DFT results

ordered GaTe₀.₅Se₀.₂₅S₀.₂₅, atomically thin sheet, ε = +2% along the shortest lattice translation, zero transverse strain / PBEsol / average nearest-neighbour interatomic distance: 2.463 Å / geometric thickness (center to center of the outermost atoms): 5.135 Å / min. Te–1NN distance: 2.638 Å / longest Te bond length in the first coordination shell: 2.668 Å
ordered Na₃OBr₀.₅I₀.₅ in P4/mmm, #123 / PBE+D4 / computed direct band gap: 1.903 eV
OsSeTe in Pmn21 / PET-MAD-S 1.6 (machine-learned potential) / incompressibility: 127 GPa
Al₂CuCo in P6̄m2, #187 / PET-OMat-S (machine-learned potential) / E_f: -0.25 eV per atom
GeSb₂Se₄ in I4̄m2, #119 / RPBE (remark: without LO-TO splitting) / highest-frequency Γ mode without LO–TO splitting: 129 cm⁻¹
GaAlP2 in P3m1, -3% uniaxial strain along [11-20] / GFN1-xTB (tight binding) / atomic volume: 21.6 Å3/atom
ordered FeGe₀.₅Si₀.₅ in P6̄m2, #187, under biaxial strain of +2% in the (0001) plane / PBEsol / atomic volume: 13.5 Å3/atom
yavapaiite-type MoBaP₂O₈, under biaxial strain of -0.8% in the (001) plane / PBEsol / length of lattice vector a: 8.303 Å / unit-cell edge length b: 5.226 Å / lattice constant c: 7.782 Å / mass density: 4.175 g/cc / average nearest-neighbour interatomic distance: 1.677 Å / min. O–1NN distance: 1.519 Å; vs experimental value: MoBaP2O8 (C2/m): a = 8.211, b = 5.276, c = 7.816 Å (diffraction structure refinement, on the paper's own axes)
H₄CuO₂Cl₂ in C2/m, #12 / PBEsol (remark: not the ground state) / maximum local spin moment: 0.597 Bohr magnetons
β-VAg₃O₄ / MACE-MPA-0+D3(BJ) (machine-learned potential) / atomic volume: 15.6 Å3/atom; vs experimental value: VAg3O4 (C2/c): volume = 14.58 Å³/atom (100 K, diffraction)
CrTiHfN3 in P3m1, +2% biaxial strain in the (0001) plane / PBEsol / magnetic moment per atom: 0.29 μB per atom
SiO₂ in P3₁21, #152, under biaxial strain of +3.6% in the (0001) plane / LDA (remark: without LO-TO splitting) / highest-frequency Γ mode without LO–TO splitting: 1156 cm⁻¹; vs experimental value: unstrained SiO2 (P3221): highest zone-centre phonon = 1157 cm⁻¹ (1.5 K, infrared reflectivity fit)